[DFT (PBEsol)] Pd5PbP (P4/mmm): elastic stiffness constant C33 = 240.3 GPa, elastic stiffness constant C44 = 35.97 GPa, Hill-averaged Poisson ratio = 0.372, polycrystalline longitudinal elastic wave velocity v_l = 4.472 km/s, polycrystalline transverse sound velocity = 2.016 km/s, Θ_D (elastic) = 270.1 K
[DFT-LDA] AuLi4 (I4/m): elastic stiffness constant C33 = 58.99 GPa, elastic stiffness constant C44 = 26.92 GPa, Hill-averaged Poisson ratio = 0.315, polycrystalline longitudinal elastic wave velocity v_l = 3.477 km/s, polycrystalline transverse sound velocity = 1.806 km/s, Θ_D (elastic) = 246.9 K
[r2SCAN meta-GGA] Hg2SiSe4 (I-42m), same cell size and shape as Hg2SiS4: elastic stiffness constant C33 = 61.44 GPa, elastic stiffness constant C44 = 18.40 GPa, Hill-averaged Poisson ratio = 0.397, polycrystalline longitudinal elastic wave velocity v_l = 3.168 km/s, polycrystalline transverse sound velocity = 1.310 km/s, Θ_D (elastic) = 151.2 K
[DFT (PBEsol)] LaNiPd3In (R3m): elastic stiffness constant C33 = 229.3 GPa, elastic stiffness constant C44 = 23.27 GPa, Hill-averaged Poisson ratio = 0.377, polycrystalline longitudinal elastic wave velocity v_l = 4.267 km/s, polycrystalline transverse sound velocity = 1.896 km/s, Θ_D (elastic) = 245.6 K
[r2SCAN meta-GGA] P4Te3 (R-3m): elastic stiffness constant C33 = 13.30 GPa, elastic stiffness constant C44 = 27.10 GPa, Hill-averaged Poisson ratio = 0.243, polycrystalline longitudinal elastic wave velocity v_l = 3.143 km/s, polycrystalline transverse sound velocity = 1.830 km/s, Θ_D (elastic) = 211.2 K
[DFT (PBEsol)] Ti2SiMoC4 (P3m1): elastic stiffness constant C33 = 341.5 GPa, elastic stiffness constant C44 = 33.58 GPa, Hill-averaged Poisson ratio = 0.367, polycrystalline longitudinal elastic wave velocity v_l = 7.727 km/s, polycrystalline transverse sound velocity = 3.540 km/s, Θ_D (elastic) = 517.2 K
[DFT (PBEsol)] IrPtNi2Al4 (R-3m): elastic stiffness constant C33 = 332.4 GPa, elastic stiffness constant C44 = 50.87 GPa, Hill-averaged Poisson ratio = 0.366, polycrystalline longitudinal elastic wave velocity v_l = 5.258 km/s, polycrystalline transverse sound velocity = 2.420 km/s, Θ_D (elastic) = 345.7 K
[rVV10] Sn2Se3 (R-3m): elastic stiffness constant C33 = 46.73 GPa, elastic stiffness constant C44 = 2.17 GPa, Hill-averaged Poisson ratio = 0.418
[HSE06 hybrid DFT] La4In2O (I4/mmm): elastic stiffness constant C33 = 80.73 GPa, elastic stiffness constant C44 = 21.17 GPa, Hill-averaged Poisson ratio = 0.280, polycrystalline longitudinal elastic wave velocity v_l = 3.895 km/s, polycrystalline transverse sound velocity = 2.152 km/s, Θ_D (elastic) = 229.2 K
[HSE06+D3] InSCl (R3m): elastic stiffness constant C33 = 20.28 GPa, elastic stiffness constant C44 = 4.22 GPa, Hill-averaged Poisson ratio = 0.309
[r2SCAN meta-GGA] TiSi2 (P6_422): elastic stiffness constant C33 = 420.1 GPa, elastic stiffness constant C44 = 96.73 GPa, Hill-averaged Poisson ratio = 0.169, polycrystalline longitudinal elastic wave velocity v_l = 8.842 km/s, polycrystalline transverse sound velocity = 5.578 km/s, Θ_D (elastic) = 758.3 K; vs experimental value: TiSi2 (Fddd): Poisson's ratio 0.24, longitudinal speed of sound 8.63 km/s (at room temperature, from the elastic constants, on a single crystal), transverse speed of sound 5.345 km/s (single crystal, Hill average of Nakamura's measured single-crystal elastic constants), Debye temperature 662 K (single crystal, calorimetric, T^3 term of the specific heat)
[DFT-LDA] BCl3 (P6_3/m), under 8 GPa: elastic stiffness constant C33 = 92.28 GPa, elastic stiffness constant C44 = 17.33 GPa, Hill-averaged Poisson ratio = 0.293